Computed values

crystal; symmetry; method; enthalpy of formation [eV per atom]; lab value
GdAg7CdSn3Te4Se8; P1; r²SCAN+rVV10; -0.4; -
Zr2MoAl3; Cmcm; r2SCAN; -0.5; -
Ba3SrF8; I4/mmm; r2SCAN; -4.2; -
EuHg7P16; P-6m2; r²SCAN+rVV10; 0.0; -
BaSrInO3Cl; P4/nmm; r²SCAN+rVV10; -2.7; -
Ti2Pt3AuAl14; P4mm; r2SCAN; -0.7; -
Ca3Zn3Te2O12 garnet; -; r2SCAN; -2.1; -
CdAl2SiP4; Pmn2_1; r²SCAN+rVV10; -0.5; -
V4Mn5Al; P4/m; r2SCAN; -0.3; -
ZnNiSi2O6; C2/c; r²SCAN+U; -2.4; -
CaNb2O4; Pbcn; r2SCAN; -2.9; -
chromium germanium carbide MAX phase; P6_3/mmc; r2SCAN; 0.0; -
CaHgTe2; C2/m; r²SCAN+rVV10; -0.9; -
Ni21B20; C2/m; r2SCAN; -0.2; -
Y4MgAs4Te; I4/mmm; r2SCAN; -1.6; -
Bi2HgZr4N3; P-3m1; r2SCAN; -1.2; -
Fe2MnGa; P2_1/m; r2SCAN; -0.1; -
Ba6MgPd2W3O18; I4/mmm; r2SCAN; -2.6; -
Zn11Mn6Fe6O32; R-3m; r²SCAN+U; -1.8; -
La3Nb4C7; Immm; r2SCAN; -0.4; -
Sc6Zr2C7; Fm-3m; r2SCAN; -0.6; -
silica; I-43m; r2SCAN; -3.0; SiO2 (P3121): formation enthalpy -910.9 kJ/mol, or -3.147 eV/atom (298 K, Kubaschewski thermochemical tables)
Fe3PtB; Pm-3m; r2SCAN; 0.0; -
Ti8ON3; C2/m; r2SCAN; -1.6; -